perovskite HoVO$_3$ by HSE06 → mass density 7.91 g/cm³, formation energy ΔE$_{cp}$ relative to the most competing phases -29 meV per atom
Ca7 N9 V3 (P2$_1$) by r2SCAN → mass density 3.42 g/cm³, cohesive energy of the solid 5.11 eV per atom
Ba2 O5 W1 (Pnma) by HSE06 → cell volume per atom 15.4 Å³/atom
C1 Ti1 V1 (I$\bar{4}$2d), Co interstitial defect by PBEsol → binding energy (BE) of one additional Co atom -0.83 eV, partial atomic volume of a single added Co atom 6.8 Å3, M$_{tot}$(host cell + one Co atom) − M$_{tot}$(host cell) 0.00 μ_B
Ga4SnSb2Te (I-42m), interstitial N by r2SCAN+rVV10 (remark: may include the filling of a band) → binding energy (BE) of one additional N atom -2.16 eV
C5 Nb1 Ti5 (C2/m) by r2SCAN → mass density 5.25 g/cm³, formation energy ΔE$_{cp}$ relative to the most competing phases 32 meV per atom, cohesive energy of the solid 7.08 eV per atom, density of states at the Fermi level 0.34 per eV per atom
BiSnSe2I (Pnma) by HSE06 → calculated VBM–CBM gap 1.40 eV
Ir3 Ru4 (P6$_3$/m) by r2SCAN → bulk modulus B 358 GPa
Ag1 Li7 Mg48 O64 Sc8 (I4/mmm) by r2SCAN → ΔH$_f$ -3.00 eV per atom
Co1 Sb2 Zn1 (P$\bar{3}$m1) by r2SCAN → calculated VBM–CBM gap 0.00 eV
LaCo2GeN (Cmcm) by r2SCAN → ΔH$_f$ -0.63 eV per atom
anglesite (PbSO$_4$) (Pnma) by HSE06 with spin-orbit coupling where it matters, at 300 K → HSE06 electron DOS mass 2.29 m_0
Au1 Li24 Nb7 O32 (R3m) by r2SCAN → shear elastic modulus 64 GPa, Young's modulus 158 GPa
Au1 Ge3 La4 (Pmm2) by r2SCAN → mass density 7.32 g/cm³, formation energy ΔE$_{cp}$ relative to the most competing phases 66 meV per atom, cohesive energy of the solid 4.75 eV per atom, density of states at the Fermi level 0.51 per eV per atom
Co1 Cu7 Lu24 O48 (P$\bar{1}$) by r2SCAN+U → mass density 9.30 g/cm³, formation energy ΔE$_{cp}$ relative to the most competing phases 38 meV per atom
lapieite (CuNiSbS$_3$) by r2SCAN → calculated VBM–CBM gap 0.50 eV
Ag2 Mg1 Si1 Te4(102) surface (I$\bar{4}$2m) by r2SCAN → E$_{surf}$ 0.32 J m⁻²
Cd5TeS4 (P3m1) by r2SCAN+rVV10 → cell volume per atom 26.8 Å³/atom
face-centered cubic Pd(100) surface by r2SCAN → workfunction 5.05 eV; vs measured: work function 5.3 eV ((100) face, experiment quoted from Gay and co-workers)
kesterite Cu$_2$CdSnS$_4$ by r2SCAN → calculated VBM–CBM gap 0.26 eV; vs measured: Cu2CdSnS4 (I-42m): band gap 1.41 eV
Mg5ZnO6 (C2/m) by HSE06 → HSE06 conduction-band complexity factor 1, effective mass m* of electrons along the axis of smallest mass from the HSE06 hybrid functional 0.35 m_0, m$_e$* (HSE06, heaviest direction) 0.36 m_0, assured electron Fermi-surface complexity factor N$_v$*K* at the HSE06 level 1, assured electron DOS mass m$_{de}$ calculated with the HSE06 hybrid functional 0.35 m_0, minimum direct CB1–CB2 splitting near the CBM (HSE06, up to 5 eV) 3.46 eV
Al2 C1 O1(11$\bar{2}$0) surface (P6$_3$mc) by band alignment in G0W0 (on r2SCAN's bands) → G₀W₀ ionisation potential (IP) 5.72 eV, electron affinity χ at the G_0W_0 level 2.63 eV
ThSiS (I4/mmm) by r2SCAN+rVV10 → {001} Wulff area fraction 42.6 %
PrHgTl (P-62m) by r2SCAN → mass density 10.95 g/cm³, formation energy ΔE$_{cp}$ relative to the most competing phases 60 meV per atom, density of states at the Fermi level 0.66 per eV per atom